Simulation summary

GGA-PBEsol gives vacancy-ordered double perovskite Cs2TeCl6 [Fm-3m] (+2% biaxial strain in the (001) plane) a static k value of 7.7.
GGA-PBEsol predicts that Sr2HfZrO6 [Pmm2] (remark: doubtful) has a directionally averaged hole effective mass (harmonic mean) of 1.367 mₑ.
vdW-DF-cx gives MnWCoNi [Fmmm] (-1.5% biaxial strain in the (001) plane) (remark: doubtful: it includes the strain energy of another functional's geometry) a strain energy of 26.54 meV/atom.
PET-OMat-S+D3(BJ) (machine-learned potential) predicts that Sn4S5Se3 [P3m1] (+3% biaxial strain in the (0001) plane, other dimensions held) has a strain energy of 18.33 meV/atom and an avg. in-plane stress (+ = tension) of 3.885 GPa.
PBE+D3(BJ) predicts that HfZrS4 [P2/m] (+2% biaxial strain in the (100) plane, other dimensions held) has a lowest zone-center optical phonon frequency (negative if imaginary) of 59.21 1/cm.
GGA-PBEsol gives Na3AsS4 [P-42_1c] (on the lattice of Na3AsSe4) a m_e* of 0.73 mₑ.
MS2 gives a sheet of In2SeS (-1.2% biaxial strain in its plane) (remark: doubtful) a conduction band minimum below the vacuum level of 4.21 eV.
PET-OMat-S (machine-learned potential) predicts that CeRhCd2In3 [P-4m2] (+2% biaxial strain in the (100) plane) has a cell volume per atom of 24.5 Å3/atom.
GGA-PBE gives Ge2Si3C5 [R3m] a computed bandgap of 0.29 eV.
GGA-PBEsol predicts that YAu2Tl [Fm-3m] (at 1.5 GPa) has a cell volume per atom of 20.7 Å3/atom.
GGA-PBEsol predicts that Cr3Nb3C4 [P-3m1] (at 5 GPa) (remark: doubtful) has a length of lattice vector a of 3.014 Å, a unit-cell edge length c of 14.04 Å, a density of 7.254 g/cm³ and a mean nearest-neighbour distance of 2.048 Å.
r²SCAN gives AuCo4GaS8 [F-43m] (at 8 GPa) a computed smallest valence-to-conduction band gap at the same k-point of 1.134 eV.
GGA-PBEsol predicts that CoCuAl [Fmmm] has a net magnetic moment μ of 0.37 μ_B/atom.
r²SCAN predicts that defect chalcopyrite ZnGa2Se4 [I-4] (+2% biaxial strain in the (001) plane, other dimensions held) has a computed smallest valence-to-conduction band gap at the same k-point of 1.897 eV. Experimentally, unstrained ZnGa2Se4 (defect chalcopyrite, I-4) has a band gap of 2.2 eV (298 K, approximate).
LDA gives Zr6VTe2 [P-62m] a density of 7.689 g/cm³, a mean nearest-neighbour distance of 2.795 Å, a length of lattice vector a of 7.683 Å, a unit-cell edge length c of 3.606 Å and an average nearest-neighbor distance at the 6-coordinate V site of 2.598 Å.
PBE+D3(BJ) predicts that BiSbSe3 [P2_1/m] has a cell volume per atom of 27.3 Å3/atom.
GGA-PBEsol gives β-GaN a G_Hill of 105.7 GPa, an E_Hill of 267.0 GPa, an elastic constant C11 of 270.4 GPa, an elastic constant C12 of 147.1 GPa and an elastic constant C44 of 151.6 GPa. Measurements on it find a C11 of 285 GPa (4.7 K, picosecond acoustics). Measurements on GaN (F-43m) find a Young's modulus of 293 GPa (film, Berkovich nanoindentation), a C12 of 149 GPa (film, 515 nm, 295 K, surface Brillouin scattering) and a C44 of 157.7 GPa (film, 515 nm, 295 K, surface Brillouin scattering). Measurements on GaN (hexagonal, P63mc) find a shear modulus of 121 GPa (Voigt average of measured single-crystal stiffnesses).
MACE-MPA-0+D3(BJ) (machine-learned potential) predicts that ZrSiC2 [P3m1] has a cell volume per atom of 13.3 Å3/atom.
GGA-PBEsol gives K2MnF4 [I4/mmm] (-1.5% uniaxial strain along [110]) a length of lattice vector a of 4.160 Å, a unit-cell edge length c of 13.15 Å, a density of 3.053 g/cm³, a mean nearest-neighbour distance of 2.224 Å, a minimum first-shell coordination distance d_min of Mn of 2.080 Å and a distance from Mn to its farthest first-shell neighbor of 2.103 Å. In experiments on unstrained K2MnF4 (K2NiF4 type, I4/mmm), the density is 3 g/cm³ (pycnometry). In experiments on unstrained K2MnF4 (tetragonal, I4/mmm), a = 4.171, c = 13.259 Å.
MS2 gives a two-dimensional (2D) nanosheet of MoSe2 (+1.5% biaxial strain in its plane) an E_vac − E_VBM of 5.56 eV.
GGA-PBE predicts that Sr2SiCO6 [R32] (+2% biaxial strain in the (0001) plane) has a cell volume per atom of 16.0 Å3/atom.
GGA-PBEsol predicts that NaAs [P4/mmm] has a density of states within about 0.2 eV of the Fermi energy of 0.294 states/eV per atom and an avg. Fermi velocity v_F of 11.08 10⁵ m/s.
GGA-PBEsol gives Cd3In2GeO8 [Cm] (-1.5% biaxial strain in the (001) plane) a length of lattice vector a of 17.82 Å, a lattice parameter b of 3.321 Å, a unit-cell edge length c of 6.369 Å, a density of 6.798 g/cm³, a mean nearest-neighbour distance of 2.030 Å and a minimum first-shell coordination distance d_min of O of 1.795 Å.
MACE-MPA-0 (machine-learned potential) gives GeGa2Te4 [I-4m2] a lowest zone-center optical phonon frequency (negative if imaginary) of -61.35 1/cm.
PET-OMat-S (machine-learned potential) predicts that HgTe [F-43m] has a cell volume per atom of 37.1 Å3/atom. In the lab, it shows a volume of 33.50 Å³/atom (diffraction).
GGA-PBE predicts that Ca2FeMoBi4 [P-4m2] has a length of lattice vector a of 4.424 Å, a unit-cell edge length c of 10.87 Å, a density of 8.338 g/cm³, a mean nearest-neighbour distance of 3.013 Å, a minimum first-shell coordination distance d_min of Mo of 2.812 Å and a distance from Mo to its farthest first-shell neighbor of 3.128 Å.
LDA gives SbBiO4 [Cmcm] a density of 8.149 g/cm³, a length of lattice vector a of 3.929 Å and a unit-cell edge length c of 5.490 Å.
GGA-PBE predicts that inverse perovskite LiBaH3 has an E_f of -0.54 eV/atom.
PET-OMAD-S (machine-learned potential) predicts that In5AsSb4 [R3m] has a cell volume per atom of 33.3 Å3/atom.
HSE predicts that K2MgFeF6 [C2/m] has a maximum local spin moment of 3.494 Bohr magnetons.
r²SCAN predicts that FeCo3 [P-6m2] (remark: doubtful: it includes the strain energy of another functional's geometry) has an E_f of 0.02 eV/atom.
MACE-MPA-0 (machine-learned potential) gives beta-NiZn [Pm-3m] (-2.4% uniaxial strain along [001]) (remark: without LO-TO splitting) a highest-frequency Γ mode without LO–TO splitting of 218 1/cm.